Computed values

With PBEsol+D3(BJ), we obtain for a nanosheet of Bi₃SbO₂S₄ (remark: doubtful) an electron affinity (EA) of 3.57 eV. With HSEsol, we obtain for the (11-20) surface of CdHgSeTe (P3m1) (6.8 Å film) a computed energy band gap of 2.02 eV. With PBEsol, we obtain for a (001)-oriented surface of TiO₂ (Pnma, No. 62) (18.1 Å thick film) an E_vac − E_VBM of 6.65 eV. Experiment gives TiO2 (P42/mnm) an ionisation energy of 7.36 eV (single crystal, (001) face, photoelectron spectroscopy). Calculations on a (100)-oriented surface of Ga₂AlAs₃ (Imm2, No. 44) (10.2 Å thick film) with PBE yield an E_vac − E_VBM of 5.07 eV. Calculations on SbOBr (P4/nmm) with PBE+D3(BJ) yield a volume of 19.9 A^3/atom. With SCAN, we obtain for a (010)-oriented surface of C54 TiGe₂ (10.7 Å thick film) a mean density of states in a window of roughly ±0.2 eV centred on E_F of 0.485 states/eV per atom. With SCAN, we obtain for a neutral sulfur-on-selenium antisite (site 2 of 3) in ZrPtSSe₃ (P3m1, No. 156) (24-atom simulation cell, with respect to the elemental phases) (remark: doubtful: it includes the strain energy of another functional's geometry) a defect formation enthalpy ΔH_f of -0.48 eV. With r²SCAN, we obtain for the (001) surface of TaNi3 (Pmmn) (4.5 Å film) an E_vac − E_F of 4.43 eV. Calculations on GeBi₄Te₇ (P-3m1, No. 164) with r2SCAN+rVV10 yield a computed max. energy gap near E_F of 0.730 eV and a computed HOMO-LUMO gap of 0.730 eV. Experiment gives it a band gap of 0.17 eV (layered, alternating Bi2Te3 quintuple and GeBi2Te4 septuple layers, PbBi4Te7 type, single crystal, 23 K, ARPES). With SevenNet-l3i5 (machine-learned potential), we obtain for InN (F-43m) a volume of 16.2 A^3/atom. When InN (P63mc) is measured, the volume is 15.39 Å³/atom (diffraction). Calculations on Si2GeO6 (C222) with RPBE (remark: doubtful: it includes the strain energy of another functional's geometry) yield a mixing energy relative to SiO₂ and GeO₂ in the P6422 structure of 9.803 meV atom⁻¹. Calculations on a (100)-oriented surface of WMoSi₄ (Cmmm, No. 65) (4.5 Å thick film) with PBE (remark: doubtful: it includes the strain energy of another functional's geometry) yield an E_surf of 2.20 J/m2. With PBE+D3(BJ), we obtain for Ta₂WReS₈ (Pmm2, No. 25) a mean density of states in a window of roughly ±0.4 eV centred on E_F of 0.217 states/eV per atom. Calculations on GaAlS3 (R3c) with PET-OMat-S (machine-learned potential) yield a B_0 of 89 GPa. Calculations on Al₃AsSb₂ (P3m1, No. 156) with PBE+D3(BJ) (remark: doubtful: it includes the strain energy of another functional's geometry) yield a formation energy from the elements of -0.16 eV per atom. With HSE06, we obtain for a (11-20) film of TaN (about 10 Å thick, with V for the outermost Ta) a total magnetic moment per atom of 0.29 μB/atom. Calculations on a sheet of MoSeTe (P-3m1) (1 layer) with optB88-vdW (remark: doubtful) yield an E_vac − E_VBM of 4.22 eV. Calculations on Cd₄TeSSe₂ (Cm, No. 8) with MACE-MPA-0+D3(BJ) (machine-learned potential) yield a θ_D from elastic constants of 162.3 K. Calculations on SnGeSi₄ (Imm2, No. 44) with PET-OMat-S (machine-learned potential) yield a volume of 23.2 A^3/atom. With PBEsol, we obtain for a manganese dopant on an iridium site (next to 4 Co and 8 Ir) in CoIr (P4/nmm, No. 129) (x_Mn = 25%) a mean density of states in a window of roughly ±0.4 eV centred on E_F of 1.276 states/eV per atom, a near-E_F spin polarization of -30.11 %, a total spin magnetic moment of the cell of 9.168 Bohr magnetons and a max. atomic spin moment m_s of 2.436 Bohr magnetons. Calculations on a nanosheet of Ni₂Ga₂S₄BrCl₃ with r²SCAN yield a mean nearest-neighbor separation of 2.319 Å, an out-of-plane distance between the outermost atoms of 5.240 Å, a unit cell dimension a of 6.731 Å, a b-axis lattice constant of 9.844 Å, a mean nearest-neighbour (NN) distance of bromine for a coordination number of 2 of 2.407 Å and a mean nearest-neighbour (NN) distance of chlorine for a coordination number of 2 of 2.358 Å. Calculations on orthorhombic FeS₂ with PBE yield a unit cell dimension a of 4.437 Å, a b-axis lattice constant of 5.411 Å, a lattice parameter c of 3.390 Å, a volumetric mass density of 4.895 g cm⁻³, a mean nearest-neighbor separation of 2.228 Å and a shortest interatomic distance d_min of 2.228 Å. Measurements on it find a = 4.445, b = 5.425, c = 3.386 Å (diffraction, on the paper's own axes) and a density of 4.9 g/cm³ (marcasite). Calculations on antifluorite K₂PtBr₆ with PBE yield a volume of 32.5 A^3/atom. In experiments on it, the volume is 30.80 Å³/atom (diffraction). With PET-OMat-S+D3(BJ) (machine-learned potential), we obtain for a sheet of WSSe (R3m) (2 layers) a cleavage energy E_cl of 0.58 J/m2.